Simulation summary

With LAK, we obtain for UB$_4$ [P4/mbm] a cell length a of 7.139 Å and a cell parameter along the c axis of 4.037 Å. Experimentally, UB4 (P4/mbm) has a = 7.08, c = 3.978 Å (ThB4 type, X-ray diffraction). With mBJ, we obtain for Ag$_7$AsS$_6$ [P2$_1$3] (using the r²SCAN-relaxed structure) a computed direct gap E$_g$^dir of 1.16 eV. Calculations on CsCl-type HfRh with AM05 yield a spin moment at the Rh site of 0.00 μ_B. Calculations on tetradymite-type Sb$_2$Te$_2$Se with revPBE+D3 yield a mean atomic volume of 28.9 A^3/atom. In the lab, it shows a volume of 30.32 Å³/atom (302 K, diffraction). Calculations on rock-salt YSb with r2SCANh yield a C$_{33}$ of 154 GPa, a C$_{44}$ of 30.4 GPa and a C$_{66}$ of 30.4 GPa. Calculations on DyAs [Fm-3m] with PBE0 yield a heat of formation of -1.78 eV per atom. In experiments on DyAs (Fm-3m), the formation enthalpy is -78.1 kcal/mol (NaCl structure). Calculations on tetragonal Na$_3$PS$_4$ with AM05 yield a cell length a of 6.978 Å and a cell parameter along the c axis of 7.119 Å. In the lab, it shows a = 6.956, c = 7.088 Å (tetragonal, powder XRD). With PBEsol, Reuss's bound at 300 K, on the crystal relaxed again in that, we obtain for HoPO$_4$ [I4$_1$/amd] a bulk modulus K of 144 GPa. Experiment gives it a bulk modulus of 152 GPa (zircon, single crystal, 300 K, high-pressure single-crystal XRD).